Simulation summary

Compound  Symmetry  System  observed  Functional  Remark  Mean atomic volume [Å3/atom]
Li₂MnCl₄  Fmmm  biaxial ε_∥ = -1.5%, (001) plane  -  MACE-MPA-0 (machine-learned potential)  -  19.8
Mo₂Ni  Fm3̄m  -  -  DFT (PBEsol)  -  15.3
Fe  Im3̄m  starting from orthorhombic Fmmm  volume 11.78 Å³/atom (diffraction)  DFT (LDA)  -  10.4
PbSb2O6  P-31m  at 6 GPa  PbSb2O6 (P-31m) at ambient pressure: volume 14.49 Å³/atom (diffraction)  DFT (r2SCAN)  -  13.9
matlockite-type SrFCl  -  biaxial ε_∥ = +1.2%, (001) plane  unstrained SrFCl (P4/nmm): volume 19.74 Å³/atom (diffraction)  PET-MAD-S 1.6 (machine-learned potential)  -  20.1
Al₂Co  P3̄m1  -  -  RPBE  -  13.2
NaLiV₄O₈  F4̄3m  -  -  PET-OMat-S (machine-learned potential)  -  11.3
Hf₄Ti₃N₇  C2/m  -  -  PET-OMAD-S (machine-learned potential)  -  10.6
Ga₅SbSe₄Te₅  Cm  -  -  MACE-MPA-0 (machine-learned potential)  doubtful: it relaxed to a cell whose proportions differ from the given one's by over 8%  30.2
Ga2AlP3  P3m1  P3m1 order with 17% unlike pairs  -  DFT (PBEsol)  -  20.2
defect chalcopyrite CdGa₂Se₄  -  -  volume 25.28 Å³/atom (diffraction)  DFT (r2SCAN)  -  26.1
Zr₃Ti₃Hg₂  R32  biaxial ε_∥ = -1%, (101̄0) plane  -  PET-OMat-S (machine-learned potential)  -  19.6
SiZrO₄  I4̄m2  biaxial ε_∥ = -3.6%, (001) plane  unstrained SiZrO4 (I41/amd): volume 10.90 Å³/atom (diffraction)  SevenNet-l3i5 (machine-learned potential)  -  11.5
Ti₂N₂FBr  Pmm2  -  -  PBE+D3(BJ)  -  14.8
ZnCd₃Te₄  P4̄3m  -  -  MACE-MPA-0 (machine-learned potential)  -  34.9
SrScB4C4  P4/m  -  -  DFT (PBEsol)  -  10.2
SrBaZr₂O₆  P4/mmm  -0.75% [100] uniaxial strain  -  DFT (r2SCAN)  -  14.5
PtNiCu₂Al₄  Pmmm  biaxial ε_∥ = -1%, (001) plane  -  DFT (r2SCAN)  -  12.9
WReS2Se2  P-6m2  at 4 GPa  -  DFT (LDA)  -  17.3
AgCuSn  I4mm  at 16 GPa  -  DFT (PBEsol)  -  15.3
GaAlN₂  R3̄m  -  -  PET-MAD-S 1.6+D3(BJ) (machine-learned potential)  -  8.7
MnO  I4̄m2  biaxial ε_∥ = +1.5%, (001) plane  unstrained MnO (Fm-3m): volume 10.99 Å³/atom (diffraction)  rigid-ion Morse (force field)  doubtful: it relaxed to a cell whose proportions differ from the given one's by over 8%  13.6
CdCl₂  R3̄m  biaxial ε_∥ = +4.5%, (0001) plane  unstrained CdCl2 (R-3m): volume 24.94 Å³/atom (diffraction)  PBE+D3(BJ)  -  26.0
HfTiO₄  P4̄m2  -  -  DFT (PBE)  -  10.7